First-principles data

1. TlCuPu2S4 in Cmcm, #63: HSE computed smallest direct band-gap energy Eg,dir 1.55 eV
2. Sn2B2O5 in P1, #1: HSE computed smallest direct band-gap energy Eg,dir 3.18 eV, computed Eg^SOC 3.17 eV, computed smallest same-k valence-to-conduction gap with SOC 3.18 eV
3. lithium calcium aluminum fluoride (LiCAF): HSE computed smallest direct band-gap energy Eg,dir 10.26 eV, computed Eg^SOC 10.22 eV; vs experimental value: optical gap 11.07 eV (VUV absorption edge at 112 nm)
4. RbInHfF6 in P-31c, #163: HSE computed smallest direct band-gap energy Eg,dir 3.27 eV, computed Eg^SOC 3.26 eV, computed smallest same-k valence-to-conduction gap with SOC 3.26 eV